Computed values

Formula; Symmetry; Case; Theory; Remark; Result; measured
LaB3O6; C2; -; DFT (PBE); doubtful; β of the conventional cell 110.4 °; -
monoclinic Mg2HgZnS4; #8; -; DFT (PBEsol); -; mean distance from the Mg site to its first shell of neighbours 2.527 Å; -
tetragonal ordered Sn0.5Ge0.5Se2; #82; -; HSE06@PBE; -; theoretical smallest direct gap 2.260 eV; -
CaMgTi2O6; Imm2; -; SevenNet-0 (machine-learned potential); -; volume 11.0 Å³ per atom; -
MnFeNi6; P4/mmm; +1.5% biaxial strain in the (100) plane; DFT (r2SCAN); -; net moment 1.34 μB per atom; -
rock-salt CaO; #225; -; DFT (r2SCAN); -; "lattice constant a 4.809 Å; density 3.349 g/cm³; mean distance to the nearest neighbour 2.405 Å; shortest distance from O to its first shell of neighbours 2.405 Å; longest distance from O to its first shell of neighbours 2.405 Å"; a = 4.797 Å (face-centred cubic), density 3.32 g/cm³ (theoretical density)
RuPd; R-3m; -; SevenNet-0 (machine-learned potential); -; energy of formation 0.22 eV per atom; -
anti-K2NiF4-type Ca4Sb2O; -; biaxial ε∥ = +1.6%, (001) plane; DFT (PBE); -; theoretical smallest direct gap 1.188 eV; -
rhombohedral ordered Sn1.5Ge1.5As4; #166; -; DFT (r2SCAN); -; volume 24.6 Å³ per atom; -
hexagonal HfNbN2; #187; -; DFT (PBEsol); -; energy of formation -1.48 eV per atom; -
cubic CuCd; #221; biaxial ε∥ = +0.5%, (001) plane; optB88-vdW; -; "density of states within about 0.2 eV of the Fermi level 0.265 states/eV per atom; mean Fermi velocity 14.18 10⁵ m/s; energy relative to the unstrained cell 0.288 meV/atom; mean in-plane stress, positive in tension 0.436 GPa"; -
rhombohedral In2O3; #148; -; DFT (PBEsol); -; volume 13.4 Å³ per atom; In2O3 (R-3c): volume 12.61 Å³/atom (diffraction)
cubic Cu2AgIn; #216; same cell size and shape as Li2AgIn; PET-OMat-S (machine-learned potential); without LO-TO splitting; top optical phonon 124 cm⁻¹; -
monoclinic Hf4Zr2CN5; #8; -; MACE-MPA-0 (machine-learned potential); -; energy of formation -1.70 eV per atom; -
monoclinic CdAl2Se2Te2; #5; biaxial ε∥ = -3%, (001) plane; PW91; -; theoretical smallest direct gap 1.482 eV; -
trigonal Na2H; #164; -; DFT (r2SCAN); -; "density of states within about 0.2 eV of the Fermi level 0.167 states/eV per atom; mean Fermi velocity 8.023 10⁵ m/s"; -
tetragonal ScTaO4; #115; -; GW (G0W0@LDA); -; theoretical band gap 4.10 eV; -
orthorhombic TaVO5; #65; pressure: 4.5 GPa; DFT (r2SCAN); -; "longest distance from O to its first shell of neighbours 1.912 Å; change in volume -3.026 %"; -
orthorhombic ordered W0.75Mo0.25O3; #25; biaxial ε∥ = +1.5%, (001) plane; DFT (PBE); -; "lattice constant a 5.427 Å; lattice constant b 10.86 Å; lattice constant c 3.962 Å; density 5.968 g/cm³; mean distance to the nearest neighbour 1.847 Å; shortest distance from W to its first shell of neighbours 1.776 Å"; -
MnSb2Se2Te2; -; 2D sheet; DFT (r2SCAN); -; mean electron mass 0.12 electron masses; -
hcp Ag; P63/mmc; -; DFT (PBEsol); -; lowest optical phonon at the zone centre (negative if imaginary) 69.12 cm⁻¹; -
rhombohedral FePtPdNi; #160; biaxial ε∥ = -1%, (10-10) plane; DFT (PBEsol); -; net moment 1.00 μB per atom; -
YAl3B4N8; Pmm2; -; DFT (LDA); doubtful; density of states within about 0.4 eV of the Fermi level 0.228 states/eV per atom; -
CsMn2F7; Cmmm; -; PBE+U; -; volume 16.2 Å³ per atom; -